Simulation summary

Formula, Space group, Case, experiment, Theory, Remark, Result
CoCuSr₂O₆, "P4/mmm, no. 123", "+2% uniaxial strain along [100], other dimensions held", -, DFT (PBEsol), -, average nearest-neighbor distance 2.037 Å; shortest center-to-vertex distance in the Cu coordination polyhedron 1.906 Å; maximum first-shell bond length around copper 1.984 Å
KLaTi2O6, Pmm2, "+2.4% uniaxial strain along [001], other dimensions held", -, DFT (PBE), -, E_strained − E_unstrained 1.165 meV atom⁻¹; uniaxial tensile stress (negative in compression) 1.494 GPa
VAlC₂, "P3m1, no. 156", "+2% uniaxial strain along [0001], other dimensions held", -, DFT (PBEsol), -, average nearest-neighbor distance 1.966 Å; shortest center-to-vertex distance in the C coordination polyhedron 1.906 Å; maximum first-shell bond length around carbon 2.199 Å
tetragonal InTe, "I4/mcm, no. 140", -, "Debye temperature = 169 K (single crystal, calorimetric, T^3 term of the specific heat)", DFT (PBE), doubtful, elastic modulus C44 12.12 GPa; Hill-averaged Poisson ratio 0.248; longitudinal sound speed in the polycrystalline material 2.434 km s⁻¹; aggregate shear-wave velocity VS 1.410 km s⁻¹; Debye temperature from elastic constants 144.3 K
TaZrSi₄, "C2/m, no. 12", -, -, SevenNet-0 (machine-learned potential), -, atomic volume 15.9 Å^3/atom
LaSr, "Cmmm, no. 65", on the lattice of SrEu, -, DFT (r2SCAN), doubtful, DOS near EF (about ±0.4 eV) 1.770 states/eV per atom
NbS2, -, "sheet, +3% biaxial strain in its plane", -, DFT (PBEsol), -, workfunction 5.35 eV
GaAl₃O₆, "R3, no. 146", -, "GaAl3O6 (alloy, R-3c): band gap = 7.88 eV (film, XPS energy-loss onset)", HSE06@PBE, -, calculated smallest valence-to-conduction band gap at the same k-point 6.408 eV